A sheet of NbSeSBr2 [P-1] (2 layers) was studied in LDA, where its electron affinity χ equals 3.92 eV. Within PBE0@PBE, a freestanding sheet of monoclinic ordered Bi₂S₁.₅Se₁.₅ [C2/m] (thickness 1 layer) is found to have an electron affinity χ of 4.66 eV. A freestanding sheet of rhombohedral GeSb₂SeTe₃ [R3m] (thickness 1 layer) was studied in rVV10 (remark: doubtful), where its electron affinity χ equals 4.22 eV. the monoclinic ordered Al₀.₇₅Ga₀.₂₅P (010) surface [Cm] (slab thickness = 5.8 Å) was studied in PBE, where its electron affinity χ equals 4.52 eV. A freestanding sheet of tetragonal barium tin tetrafluoride (2-layer-thick film) was studied in LDA, where its electron affinity χ equals 2.20 eV. Within PBE0@PBE, a (110) film of GaSb (about 11 Å thick, with P for the outermost Sb) is found to have an electron affinity χ of 4.10 eV. The (110) surface of CuBS2 [I-42d] (7.0 Å film) was studied in revTPSS, where its electron affinity χ equals 3.86 eV. A freestanding sheet of rhombohedral Ag₂ReCl₆ [R-3] (2-layer-thick film) was studied in r2SCAN, where its electron affinity χ equals 5.22 eV. Within PBE+D4, the rocksalt burnt lime (110) surface (slab thickness = 13.3 Å) is found to have an electron affinity χ of 1.34 eV. Experimentally, CaO (Fm-3m) has an electron affinity of 0.8 eV (approximate). Within revTPSS, a freestanding sheet of alpha-platinic oxide [P-3m1] (4-layer-thick film) is found to have an electron affinity χ of 5.43 eV. A freestanding sheet of orthorhombic ordered Sn₀.₅Ge₀.₅Se [Pmc2₁] (thickness 1 layer) was studied in PBEsol (remark: doubtful), where its electron affinity χ equals 3.81 eV. Within PBE+D3, a freestanding sheet of trigonal GaInSSe [P3m1] (4-layer-thick film) (remark: doubtful) is found to have an electron affinity χ of 4.18 eV. the trigonal SnGe₂SeTe₂ (11-20) surface [P3m1] (slab thickness = 8.4 Å) was studied in HSE06@PBE, where its electron affinity χ equals 3.92 eV. Within RPBE, the trigonal ZnMgSSe (11-20) surface [P3m1] (slab thickness = 8.1 Å) is found to have an electron affinity χ of 3.32 eV. A (001) slab of tetragonal SnF₂ (tin difluoride) [P4₁2₁2] (slab thickness = 6.4 Å) was studied in PBE0@PBE, where its electron affinity χ equals 2.13 eV. Within PBEsol, a (11-20) slab of rhombohedral RhF₃ (rhodium(III) fluoride) [R-3c] (slab thickness = 12.2 Å) is found to have an electron affinity χ of 6.86 eV. the trigonal Hg₃Cd₃S₃TeSe₂ (10-10) surface [P31m] (slab thickness = 19.3 Å) was studied in PBEsol, where its electron affinity χ equals 5.02 eV. The (010) surface of Ta2AsP [Imm2] (3.4 Å film) was studied in r2SCAN, where its electron affinity χ equals 4.81 eV. The (111) surface of vacancy-ordered double perovskite Cs2SnCl6 [Fm-3m] (12.4 Å film) was studied in PBEsol+D3(BJ), where its electron affinity χ equals 3.97 eV. Within MS2, the scheelite-type rubidium pertechnetate (001) surface [I4₁/a] (slab thickness = 9.8 Å) is found to have an electron affinity χ of 3.87 eV. A (110)-oriented film of InP (indium monophosphide) (thickness ~12 Å, As replacing the outermost P atoms) was studied in BLYP+D3(BJ), where its electron affinity χ equals 3.42 eV. Within PBE+D3(BJ), the (11-20) surface of CaCdAsBr [P-6m2] (9.6 Å film) is found to have an electron affinity χ of 2.98 eV. the rocksalt calcium monotelluride (110) surface (slab thickness = 11.1 Å) was studied in LDA, where its electron affinity χ equals 3.23 eV. As measured, CaTe (Fm-3m) has an electron affinity of 3.53 eV (temperature dependence of conductivity and thermionic emission). Within r2SCAN, the hexagonal Hf₃As₂S₃ (10-10) surface [P-62m] (slab thickness = 6.2 Å) is found to have an electron affinity χ of 3.43 eV. A (010) slab of orthorhombic Nb₂O₅ (diniobium pentoxide) [Pmmn] (slab thickness = 6.4 Å) was studied in PBEsol, where its electron affinity χ equals 4.02 eV. When Nb2O5 (phase not stated) is measured, the electron affinity is 4.25 eV (from conduction band minimum versus vacuum). The (110) surface of ZrSiO4 [I41/amd] (7.0 Å film) was studied in PBE, where its electron affinity χ equals 3.46 eV. Within PBE, the magnesium metasilicate ilmenite (0001) surface (slab thickness = 4.6 Å) is found to have an electron affinity χ of 1.28 eV. Within optB86b-vdW, the (11-20) surface of Ga2AlN3 [P3m1] (9.5 Å film) is found to have an electron affinity χ of 4.04 eV. the TlSe-type thallium indium sulfide (100) surface (slab thickness = 3.9 Å) was studied in HSE06@PBE, where its electron affinity χ equals 4.08 eV. Within PBE, a neutral I vacancy in a sheet of GeI2 (36-atom cell) is found to have an electron affinity χ of 4.33 eV. the trigonal AlInAsSb (11-20) surface [P3m1] (slab thickness = 10.8 Å) was studied in HSE06, where its electron affinity χ equals 3.78 eV. Within PBE0@PBE, a sheet of SiC [P-6m2] (4 layers) (remark: doubtful) is found to have an electron affinity χ of 2.81 eV. When SiC (6H, P63mc) is measured, the electron affinity is 3.45 eV.